First-principles data

formula & space group & case & observed & functional & atomic volume [Å³/atom] \\
\hline
rock salt neptunium phosphide & - & - & - & HSE06 & 22.6 \\
Ge2 Ir1 Pd1 Ru4 & P$\bar{4}$m2 & - & - & HSE06 & 13.7 \\
As1 In4 N1 P2 & Pm & - & - & GFN1-xTB (tight binding) & 24.3 \\
Mo1 S4 Se2 Ta2 & P$\bar{6}$m2 & - & - & LDA & 19.1 \\
Ag1 Te2 Y1 & C2/m & - & - & r²SCAN & 31.2 \\
La2 Mg1 & I4/mmm & at 1.5 GPa & - & r²SCAN & 31.7 \\
FePd3Ni4 & I4/mmm & - & - & r²SCAN & 12.5 \\
15R-ZnS & R3m & - & volume 19.85 Å³/atom (15-layer polytype, diffraction) & MACE-MPA-0 (machine-learned potential) & 20.3 \\
Cd2 Pb3 S5 & I4/mmm & - & - & PBEsol & 23.5 \\
μ-Nb$_7$Ni$_6$ & - & - & - & r²SCAN & 14.3 \\
Cd1 Mn1 Zn2 & I4/mmm & - & - & PBEsol & 15.2 \\
Mg6 S1 Se2 Te3 & Pm & - & - & PET-OMAD-S (machine-learned potential) & 28.8 \\